When Ga2Te5 (I4/m) (+0.75% uniaxial strain along [100]) is calculated with HSE06, the volume is 33 Å³ per atom. We ran PET-MAD-S 1.6 (machine-learned potential) on C1 V1 Zr1 (I-42d, #122) and found that its volume is 14 Å³ per atom. We ran PET-OMat-S (machine-learned potential) on In9 Mo2 Nb1 (Fmmm, #69) and found that its volume is 21 Å³ per atom. We ran r2SCAN on K2 Se3 Sn1 (P-1, #2) (under biaxial strain of -1% in the (001) plane) and found that its volume is 33 Å³ per atom. When wurtzite Si0.5Ge0.5 is calculated with mBEEF, the volume is 21 Å³ per atom. We ran r2SCAN on stannite Cu2ZnSiTe4 (under biaxial strain of +1.2% in the (100) plane) and found that its volume is 27 Å³ per atom. When Ca3 S7 Se1 Zn5 (P3m1, #156) is calculated with PBEsol, the volume is 23 Å³ per atom. We ran AM05 on Ga1 O1 Sc3 (P63/mmc, #194) and found that its volume is 16 Å³ per atom. When Ti3 W5 (Cmmm, #65) is calculated with SCAN, the volume is 15 Å³ per atom. When ordered Ga0.25Al0.75P0.25Sb0.75 (R3m, #160) is calculated with OFR2, the volume is 27 Å³ per atom. We ran PBEsol on Al2 Ga1 In3 Sb6 (Pmm2, #25) and found that its volume is 32 Å³ per atom. When Ba2 Co1 Si1 (R3m, #160) is calculated with BEEF-vdW, the volume is 34 Å³ per atom. When Zn3SSe2 (I-4m2) (+0.8% biaxial strain in the (001) plane) is calculated with PET-MAD-S 1.6+D3(BJ) (machine-learned potential), the volume is 21 Å³ per atom. We ran AM05 on Cd1 Ge1 K2 S4 (I-4, #82) and found that its volume is 27 Å³ per atom. We ran PBEsol on Cu1 Ni1 Sb1 (F-43m, #216) and found that its volume is 16 Å³ per atom. We ran PET-OMat-S+D3(BJ) (machine-learned potential) on Be1 Mg3 S2 Se1 Te1 (Cm, #8) (-1.6% strain applied along the [010] axis) and found that its volume is 23 Å³ per atom. We ran PET-MAD-S 1.6 (machine-learned potential) on N2 Si1 Ti3 (P63/mmc, #194) and found that its volume is 11 Å³ per atom. When ordered NbGe0.25Sn0.75 (P-43m, #215) is calculated with HSE06, the volume is 29 Å³ per atom. When HfV2Si6 (C222) is calculated with MS-PBEl, the volume is 14 Å³ per atom. We ran r2SCAN on Cd1 Ge1 Li2 Se2 Te2 (Fmm2, #42) (under biaxial strain of +1% in the (010) plane) and found that its volume is 28 Å³ per atom. We ran LDA on zinc-blende GaN (F-43m, #216) (at 12 GPa) and found that its volume is 11 Å³ per atom. As measured, GaN (P63mc) at ambient pressure has a volume of 11.52 Å³/atom (diffraction). When Hf4 Rh1 Zn1 (P4/mmm, #123) (under biaxial strain of +2% in the (001) plane) is calculated with PBEsol, the volume is 19 Å³ per atom. We ran PBEsol on Sc2Ni2Ge (Immm) (+1% biaxial strain in the (010) plane) and found that its volume is 16 Å³ per atom. When Ni3 Si3 Ti2 Zr1 (P3m1, #156) is calculated with PET-OMat-S (machine-learned potential), the volume is 15 Å³ per atom.